Simulation summary

Q: What does DFT-PBEsol give for HfTi2CN2 in P3m1?
A: The density of states N(E) averaged over approximately EF ± 0.2 eV is 0.351 states/eV per atom.

Task: estimate the DFT-PBEsol result for Mn3 Ru1 S8 in R-3.
Answer: D_calc 5.284 g/cm³, ⟨dNN⟩ 2.256 Å, unit-cell edge length a 7.734 Å, c-axis length 9.508 Å and mean distance between the sulfur site and the 4 closest atoms 2.273 Å

Measurements on unstrained GeO2 (P42/mnm) find a volume of 9.20 Å³/atom (diffraction).
Q: What does DFT (r2SCAN) give for rutile GeO2 in P42/mnm (+0.5% biaxial strain in the (001) plane)?
A: The atomic volume is 9.4 Å^3/atom.

Task: estimate the Stillinger-Weber (force field) result for Hg4 S1 Se2 Te1 in P3m1 (remark: without LO-TO splitting).
Answer: ω_max(Γ) 330 cm⁻¹

Q: What does DFT-PBE give for Nb5C2N3 in R-3m?
A: The unit-cell edge length a is 3.148 Å, the c-axis length is 38.41 Å, the D_calc is 8.018 g/cm³ and the ⟨dNN⟩ is 2.209 Å.

Task: estimate the MACE-MPA-0 (machine-learned potential) result for V4AlC3 MAX phase in P63/mmc.
Answer: enthalpy of formation -0.54 eV atom⁻¹

Q: What does PET-OMat-S (machine-learned potential) give for ilmenite-type MnTiO3 (-4.5% biaxial strain in the (0001) plane, other dimensions held)?
A: The strain energy is 66.33 meV per atom and the average in-plane stress (tensile positive) is -22.90 GPa.

Task: estimate the DFT-PBEsol result for LiLaMo2O8 in I-4.
Answer: unit-cell edge length a 5.273 Å, c-axis length 11.31 Å, D_calc 4.920 g/cm³, ⟨dNN⟩ 1.889 Å, shortest O nearest-neighbour distance 1.777 Å and longest O–neighbour distance in the first coordination sphere 1.782 Å

Q: What does HSE06@PBE give for a two-dimensional structure of Sb4 Se3 Te3 (+3% biaxial strain in its plane)?
A: The calculated lowest direct bandgap is 0.863 eV.

Task: estimate the MACE-MPA-0 (machine-learned potential) result for Al2 Ga1 In1 O6 in R3 (-1.5% uniaxial strain along [11-20]).
Answer: atomic volume 9.9 Å^3/atom

Task: estimate the PET-MAD-S 1.6+D3(BJ) (machine-learned potential) result for Ca4ZnO5 in I4/mmm (+3% uniaxial strain along [001], other dimensions held).
Answer: strain energy 7.696 meV per atom and uniaxial normal stress (compression negative) 5.992 GPa

Task: estimate the DFT-PBE result for CuZr in Pm-3m (remark: doubtful: it includes the strain energy of another functional's geometry).
Answer: enthalpy of formation -0.11 eV atom⁻¹